Calculated properties

Q: What does DFT (r2SCAN) give for tetragonal SnPt₄ (P4/m, no. 83)?
A: The average volume per atom is 16.1 A^3/atom.

Q: What does r2SCAN+rVV10 give for triclinic Tc₃ReTl₂O₁₆ (P1, no. 1)?
A: The average volume per atom is 15.5 A^3/atom.

Task: estimate the DFT (r2SCAN) result for delta-molybdenum mononitride (P6₃mc, no. 186).
Answer: average volume per atom 10.0 A^3/atom
Experimentally, it has a volume of 10.01 Å³/atom (diffraction).

Q: What does r2SCAN+rVV10 give for Na2PdBr2Cl2 (Cmce)?
A: The average volume per atom is 24.7 A^3/atom.